Computed values

Crystal	Symmetry	Case	experiment	Theory	Calculated smallest direct gap [eV]
cubic GaAs	-	-	band gap 1.42 eV (cubic, direct)	PBE0	1.943
Se	P3121	+2% biaxial strain in the (0001) plane	unstrained Se (P3221): smallest direct gap 1.95 eV (at an unstated temperature)	HSE	1.434
ordered Ge0.5Si0.5O2	F-43m, #216	-	-	HSE	6.051
Hf3TiS8	-	sheet, -2% biaxial strain in its plane	-	HSE06+D3(BJ)	1.204